{"compound": "rutile GeO₂", "space_group": "P4₂/mnm", "method": "DFT-PBEsol", "shear modulus (Hill average) [GPa]": 131.3, "Young's modulus (Hill average) [GPa]": 330.7, "elastic constant C11 [GPa]": 289.8, "elastic constant C12 [GPa]": 172.2, "elastic constant C13 [GPa]": 167.7, "experimental value": "shear modulus 150 GPa (tetragonal), Young's modulus 378 GPa (tetragonal), C11 337.2 GPa (rutile structure, 298 K), C12 188.2 GPa (rutile structure, 298 K), C13 187.4 GPa (single crystal, ultrasonics)"}
{"compound": "BeMoO₄", "space_group": "F4̄3m", "method": "DFT-PBEsol", "shear modulus (Hill average) [GPa]": 27.20, "Young's modulus (Hill average) [GPa]": 73.70, "Poisson's ratio (Hill average)": 0.355, "longitudinal speed of sound in a polycrystal [km/s]": 7.144, "transverse speed of sound in a polycrystal [km/s]": 3.387}
{"compound": "NbC", "space_group": "P63/mmc", "method": "PET-MAD-S 1.6 (machine-learned potential)", "shear modulus (Hill average) [GPa]": 148.2, "Young's modulus (Hill average) [GPa]": 382.6, "elastic constant C11 [GPa]": 474.0, "elastic constant C12 [GPa]": 180.0, "elastic constant C13 [GPa]": 201.5, "elastic constant C33 [GPa]": 661.7, "experimental value": "NbC (Fm-3m): Young's modulus 429 GPa (polycrystal, 300 K, nanoindentation); NbC (cubic, Fm-3m): shear modulus 200 GPa (293 K)"}
{"compound": "galena (PbS)", "space_group": "Fm3̄m", "method": "DFT-PBEsol", "shear modulus (Hill average) [GPa]": 33.25, "Young's modulus (Hill average) [GPa]": 84.28, "elastic constant C11 [GPa]": 149.3, "elastic constant C12 [GPa]": 15.88, "elastic constant C44 [GPa]": 20.02, "experimental value": "shear modulus 27.9 GPa (isotropic average of measured elastic constants), Young's modulus 70.2 GPa (300 K, from measured sound speeds, ultrasonic pulse-echo), C11 126.1 GPa (rock salt, 300 K), C12 28.9 GPa (galena, 298 K), C44 25 GPa (galena, single crystal, 298 K)"}
{"compound": "Sn₃STe₂", "space_group": "P3̄m1", "method": "PET-OMAD-S (machine-learned potential)", "shear modulus (Hill average) [GPa]": 23.11, "Young's modulus (Hill average) [GPa]": 59.90, "elastic constant C11 [GPa]": 79.82, "elastic constant C12 [GPa]": 28.13, "elastic constant C13 [GPa]": 41.17, "elastic constant C33 [GPa]": 60.41}
{"compound": "strontiofluorite (SrF₂)", "system": "at 3 GPa", "method": "DFT-PBEsol", "shear modulus (Hill average) [GPa]": 36.51, "Young's modulus (Hill average) [GPa]": 96.06, "elastic constant C11 [GPa]": 140.4, "elastic constant C12 [GPa]": 59.98, "elastic constant C44 [GPa]": 34.24, "experimental value": "SrF2 (Fm-3m) at ambient pressure: shear modulus 34.5 GPa, Young's modulus 89 GPa, C11 124 GPa, C12 45 GPa (single crystal); SrF2 (fluorite, Fm-3m) at ambient pressure: C44 31.28 GPa (single crystal, 300 K, ultrasonic)"}
{"compound": "fluorite-type AuGa₂", "method": "PET-MAD-S 1.6 (machine-learned potential)", "shear modulus (Hill average) [GPa]": 18.90, "Young's modulus (Hill average) [GPa]": 52.91, "elastic constant C11 [GPa]": 102.2, "elastic constant C12 [GPa]": 80.70, "elastic constant C44 [GPa]": 27.59, "Poisson's ratio (Hill average)": 0.400}
{"compound": "tetragonal CrB", "space_group": "I41/amd", "method": "PET-OMAD-S (machine-learned potential)", "shear modulus (Hill average) [GPa]": 202.1, "Young's modulus (Hill average) [GPa]": 487.6, "elastic constant C11 [GPa]": 502.3, "elastic constant C12 [GPa]": 172.0, "elastic constant C13 [GPa]": 145.6, "elastic constant C33 [GPa]": 559.8}
{"compound": "alpha-GeTe", "space_group": "R3m", "method": "DFT-PBEsol", "shear modulus (Hill average) [GPa]": 33.22, "Young's modulus (Hill average) [GPa]": 79.62, "elastic constant C11 [GPa]": 106.0, "elastic constant C12 [GPa]": 19.17, "elastic constant C13 [GPa]": 25.79, "experimental value": "shear modulus 23.4 GPa (ultrasonic pulse-echo time of flight), Young's modulus 58.5 GPa (rhombohedral, ceramic, 300 K, derived from ultrasonic sound velocities)"}
{"compound": "cubic perovskite KMgCl₃", "method": "DFT-PBEsol", "shear modulus (Hill average) [GPa]": 20.17, "Young's modulus (Hill average) [GPa]": 50.78, "elastic constant C11 [GPa]": 66.62, "elastic constant C12 [GPa]": 19.35, "elastic constant C44 [GPa]": 18.13}
{"compound": "Ga₂PBi", "space_group": "I4̄2d", "method": "DFT-PBEsol", "shear modulus (Hill average) [GPa]": 34.32, "Young's modulus (Hill average) [GPa]": 86.26, "elastic constant C11 [GPa]": 92.29, "elastic constant C12 [GPa]": 41.37, "elastic constant C13 [GPa]": 43.84, "elastic constant C33 [GPa]": 88.99}
{"compound": "hexagonal NbSi₂", "method": "PET-OMAD-S (machine-learned potential)", "shear modulus (Hill average) [GPa]": 118.8, "Young's modulus (Hill average) [GPa]": 286.0, "elastic constant C11 [GPa]": 308.3, "elastic constant C12 [GPa]": 58.32, "elastic constant C13 [GPa]": 90.86, "elastic constant C33 [GPa]": 361.9, "experimental value": "shear modulus 153.2 GPa (single crystal, resonant ultrasound spectroscopy), Young's modulus 362.8 GPa, C11 380.2 GPa (single crystal, resonant ultrasound spectroscopy), C12 75.9 GPa (single crystal, resonant ultrasound spectroscopy), C13 88.3 GPa (single crystal, resonant ultrasound spectroscopy), C33 468 GPa (single crystal, resonant ultrasound spectroscopy)"}
{"compound": "CSi₅", "space_group": "I4̄m2", "method": "PET-OMAD-S (machine-learned potential)", "shear modulus (Hill average) [GPa]": 62.50, "Young's modulus (Hill average) [GPa]": 158.2, "elastic constant C11 [GPa]": 194.9, "elastic constant C12 [GPa]": 53.50, "elastic constant C13 [GPa]": 82.85, "elastic constant C33 [GPa]": 187.2}
{"compound": "BN", "space_group": "F-43m", "system": "at 5 GPa", "method": "DFT-PBEsol", "shear modulus (Hill average) [GPa]": 398.2, "Young's modulus (Hill average) [GPa]": 899.8, "elastic constant C11 [GPa]": 815.7, "elastic constant C12 [GPa]": 199.7, "elastic constant C44 [GPa]": 472.9, "experimental value": "BN (F-43m) at ambient pressure: C12 190 GPa, C44 480 GPa; BN (cubic (c-BN), F-43m) at ambient pressure: C11 820 GPa; BN (cubic, F-43m) at ambient pressure: Young's modulus 850 GPa (ceramic, 298 K); BN (zincblende, F-43m) at ambient pressure: shear modulus 399 GPa (single crystal, Brillouin scattering)"}
{"compound": "cubic perovskite KCaF₃", "method": "DFT-PBEsol", "shear modulus (Hill average) [GPa]": 26.85, "Young's modulus (Hill average) [GPa]": 68.92, "elastic constant C11 [GPa]": 120.4, "elastic constant C12 [GPa]": 19.37, "elastic constant C44 [GPa]": 17.08}
{"compound": "delafossite CuInO₂", "space_group": "R3̄m", "method": "DFT-PBEsol", "shear modulus (Hill average) [GPa]": 36.57, "Young's modulus (Hill average) [GPa]": 100.6, "elastic constant C11 [GPa]": 178.7, "elastic constant C12 [GPa]": 79.53, "elastic constant C13 [GPa]": 108.9, "elastic constant C33 [GPa]": 336.7}
{"compound": "rock-salt CaTe", "space_group": "Fm3̄m", "system": "-1% biaxial strain in the (111) plane", "method": "DFT-PBEsol", "shear modulus (Hill average) [GPa]": 26.24, "Young's modulus (Hill average) [GPa]": 65.31, "energy relative to the unstrained cell [meV/atom]": 1.405, "mean in-plane stress, positive in tension [GPa]": -0.718, "Poisson's ratio (Hill average)": 0.245}
{"compound": "Y₂InCu₃O₆", "space_group": "C2/m", "method": "DFT-PBEsol", "shear modulus (Hill average) [GPa]": 32.68, "Young's modulus (Hill average) [GPa]": 90.34, "highest zone-centre vibration of the computed cell [cm⁻¹]": 664.6, "energy of mixing from YCuO2 and InCuO2 in the R-3m structure [meV/atom]": 24.08, "Poisson's ratio (Hill average)": 0.382, "longitudinal speed of sound in a polycrystal [km/s]": 5.601}
{"compound": "zinc-blende CdSe", "space_group": "F4̄3m", "system": "at 1 GPa", "method": "DFT-PBEsol", "shear modulus (Hill average) [GPa]": 14.73, "Young's modulus (Hill average) [GPa]": 40.67, "elastic constant C11 [GPa]": 67.72, "elastic constant C12 [GPa]": 51.32, "elastic constant C44 [GPa]": 21.79, "experimental value": "CdSe (F-43m): Young's modulus 53 GPa (film, on GaSb (211)B substrate, nanoindentation); CdSe (P63mc) at ambient pressure: shear modulus 15 GPa (polycrystal, 298 K)"}
{"compound": "B2 MgAg", "space_group": "Pm3̄m", "method": "PET-OMAD-S (machine-learned potential)", "shear modulus (Hill average) [GPa]": 27.13, "Young's modulus (Hill average) [GPa]": 71.72, "elastic constant C11 [GPa]": 80.29, "elastic constant C12 [GPa]": 60.40, "elastic constant C44 [GPa]": 51.65, "highest zone-centre vibration of the computed cell [cm⁻¹]": 245.4, "experimental value": "C11 84 GPa (B2, single crystal, 298 K), C12 56.35 GPa (beta', single crystal, 300 K), C44 48 GPa (B2, single crystal, 298 K)"}
{"compound": "reidite-type HfSiO₄", "method": "PET-OMAD-S (machine-learned potential)", "shear modulus (Hill average) [GPa]": 113.9, "Young's modulus (Hill average) [GPa]": 296.1, "elastic constant C11 [GPa]": 452.6, "elastic constant C12 [GPa]": 193.9, "elastic constant C13 [GPa]": 152.1, "elastic constant C33 [GPa]": 346.8, "experimental value": "HfSiO4 (I41/amd): Young's modulus 297 GPa (powder, nanoindentation)"}
{"compound": "Li₂CaGeO₄", "space_group": "I4̄2m", "system": "+3% biaxial strain in the (001) plane", "method": "DFT-PBEsol", "shear modulus (Hill average) [GPa]": 49.09, "Young's modulus (Hill average) [GPa]": 122.6, "elastic constant C11 [GPa]": 185.2, "elastic constant C12 [GPa]": 17.51, "elastic constant C13 [GPa]": 55.77}
{"compound": "InAl2As2Sb", "space_group": "I-4m2", "method": "PET-OMAD-S+D3(BJ) (machine-learned potential)", "shear modulus (Hill average) [GPa]": 28.78, "Young's modulus (Hill average) [GPa]": 74.67, "elastic constant C11 [GPa]": 107.3, "elastic constant C12 [GPa]": 27.29, "elastic constant C13 [GPa]": 49.25, "elastic constant C33 [GPa]": 87.02}
{"compound": "BeCdZnTe3", "space_group": "P3m1", "method": "PET-OMAD-S (machine-learned potential)", "shear modulus (Hill average) [GPa]": 20.34, "Young's modulus (Hill average) [GPa]": 53.33, "elastic constant C11 [GPa]": 74.52, "elastic constant C12 [GPa]": 29.94, "elastic constant C13 [GPa]": 30.08, "elastic constant C33 [GPa]": 96.25}
{"compound": "Ba2PI", "space_group": "R-3m", "method": "PET-OMat-S+D3(BJ) (machine-learned potential)", "shear modulus (Hill average) [GPa]": 14.54, "Young's modulus (Hill average) [GPa]": 36.98, "elastic constant C11 [GPa]": 49.36, "elastic constant C12 [GPa]": 14.44, "elastic constant C13 [GPa]": 19.56, "elastic constant C33 [GPa]": 37.64}
{"compound": "α-Ta", "method": "PET-OMAD-S (machine-learned potential)", "shear modulus (Hill average) [GPa]": 25.75, "Young's modulus (Hill average) [GPa]": 73.68, "elastic constant C11 [GPa]": 205.3, "elastic constant C12 [GPa]": 163.3, "elastic constant C44 [GPa]": 29.54, "highest zone-centre vibration of the computed cell [cm⁻¹]": 167.2, "experimental value": "shear modulus 69 GPa (bcc (A2)), Young's modulus 186 GPa (wire), C11 267 GPa (bcc), C12 157.4 GPa (single crystal, 300 K), C44 82.5 GPa (bcc, 298 K)"}
{"compound": "defect chalcopyrite CdGa₂Te₄", "space_group": "I4̄", "method": "PET-OMAD-S (machine-learned potential)", "shear modulus (Hill average) [GPa]": 17.70, "Young's modulus (Hill average) [GPa]": 44.13, "elastic constant C11 [GPa]": 42.00, "elastic constant C12 [GPa]": 17.95, "elastic constant C13 [GPa]": 23.78, "elastic constant C33 [GPa]": 48.33}
{"compound": "antifluorite Li₂S", "space_group": "Fm3̄m", "system": "at 15 GPa", "method": "DFT-PBE", "shear modulus (Hill average) [GPa]": 43.43, "Young's modulus (Hill average) [GPa]": 112.9, "elastic constant C11 [GPa]": 142.3, "elastic constant C12 [GPa]": 69.41, "elastic constant C44 [GPa]": 48.80}
{"compound": "La2AsP", "space_group": "P4/mmm", "method": "DFT-PBEsol", "shear modulus (Hill average) [GPa]": 43.87, "Young's modulus (Hill average) [GPa]": 110.0, "highest zone-centre vibration of the computed cell [cm⁻¹]": 196.1, "energy of mixing from LaP and LaAs in the Fm-3m structure [meV/atom]": 7.611, "Poisson's ratio (Hill average)": 0.253, "longitudinal speed of sound in a polycrystal [km/s]": 4.796}
{"compound": "BaPb₂As₂", "space_group": "P3̄m1", "method": "PET-OMAD-S (machine-learned potential)", "shear modulus (Hill average) [GPa]": 10.09, "Young's modulus (Hill average) [GPa]": 27.52, "elastic constant C11 [GPa]": 54.62, "elastic constant C12 [GPa]": 46.49, "elastic constant C13 [GPa]": 21.95, "elastic constant C33 [GPa]": 35.94}
{"compound": "L12 HfIr₃", "method": "PET-OMAD-S (machine-learned potential)", "shear modulus (Hill average) [GPa]": 151.5, "Young's modulus (Hill average) [GPa]": 383.5, "elastic constant C11 [GPa]": 412.7, "elastic constant C12 [GPa]": 203.2, "elastic constant C44 [GPa]": 193.9, "Poisson's ratio (Hill average)": 0.266}
{"compound": "matlockite-type BaFI", "method": "DFT-PBEsol", "shear modulus (Hill average) [GPa]": 16.98, "Young's modulus (Hill average) [GPa]": 43.61, "elastic constant C11 [GPa]": 60.56, "elastic constant C12 [GPa]": 24.87, "elastic constant C13 [GPa]": 27.17, "experimental value": "C11 55.8 GPa (sound velocities)"}